beta-Fe4Se5 / r2SCAN+rVV10 / volume: 22.8 Å³/atom
Fe2CaSrAs3P (#6) / DFT-PBEsol / volume: 18.9 Å³/atom
Ag2OF (P21/c) / DFT-r2SCAN / volume: 14.0 Å³/atom
WHf3N6 (#73) / DFT-r2SCAN / volume: 12.2 Å³/atom
Bi2Au4S (#11) / r2SCAN+rVV10 / volume: 21.9 Å³/atom
GeSe (germanium selenide) (#6) / optB86b-vdW / volume: 23.4 Å³/atom; vs measured: GeSe (Pnma): volume = 22.91 Å³/atom (diffraction)
GeTaN3 (I-4m2) / DFT-r2SCAN / volume: 11.3 Å³/atom
Ti5K2Se8 (#6) / DFT-r2SCAN / volume: 22.2 Å³/atom
Ti2N2Se (#194) / DFT-r2SCAN / volume: 12.8 Å³/atom
Rh3SbTe5 (Cm) / r2SCAN+rVV10 / volume: 23.6 Å³/atom
Mo3GaC2 (P-6m2), no spin / DFT-r2SCAN / volume: 12.1 Å³/atom
NiSi2O5 (#15) / r2SCAN+U / volume: 10.6 Å³/atom
Mg4SnB2 (P-3m1) / DFT-r2SCAN / volume: 17.0 Å³/atom
CaSiO3 (calcium metasilicate) (#74) / DFT-r2SCAN / volume: 9.1 Å³/atom; vs measured: CaSiO3 (P-1): volume = 13.36 Å³/atom (diffraction)
Ga3CrTe6 (P21/m) / r2SCAN+rVV10 / volume: 29.1 Å³/atom
ZrAu2PtO5 (#2) / DFT-r2SCAN / volume: 13.2 Å³/atom
Al4InAs5 (#4) / r2SCAN+rVV10 / volume: 23.7 Å³/atom
WSbO5 (P1) / r2SCAN+rVV10 / volume: 12.4 Å³/atom
ZrHf4C5 (#87) / DFT-r2SCAN / volume: 12.6 Å³/atom
MgTe (magnesium telluride) (#194) / r2SCAN+rVV10 / volume: 26.0 Å³/atom; vs measured: MgTe (P63mc): volume = 33.00 Å³/atom (diffraction)
AlGa2Ru4Cr (#166) / DFT-r2SCAN / volume: 13.4 Å³/atom
BiNi2V (#194) / DFT-r2SCAN / volume: 15.3 Å³/atom
Co6InN3 (P-4m2) / DFT-r2SCAN / volume: 11.5 Å³/atom
V2CrO7 (#119) / DFT-r2SCAN / volume: 11.1 Å³/atom